DFT results

formula & space group & system & method & result & expt. \\
\hline
Cd2 Cu1 Ga1 Te4 & I$\bar{4}$, #82 & temperature: 300, grain: 20 & Boltzmann equation in r2SCAN & mean κ$_{lat}$ at T = 300 K obtained by solving the phonon Boltzmann equation with r2SCAN force constants 4.82 W m-1 K-1; κ$_{lat}$ along the lowest-conductivity axis (T = 300 K, BTE, r²SCAN) 4.53 W m-1 K-1; κ$_{L}$ anisotropy (max/min) at 300 K from the r²SCAN phonon BTE 1.09; r2SCAN BTE mode-averaged phonon linewidth normalized by frequency at 300 K 1.69 %; ratio of coherence conductivity κ$_{c}$ to total lattice thermal conductivity κ$_{L}$ at 300 K (BTE with the r2SCAN functional) 1.95 %; direction-averaged κ$_{L}$ (r2SCAN, 300 K, 20 nm grains) 1.2 W m-1 K-1 & - \\
Cd1 Te1 & R3m, #160 & - & HSE06 hybrid DFT & volume 35 Å³ per atom & Cd1 Te1 (F-43m): volume 34.01 Å³/atom (diffraction) \\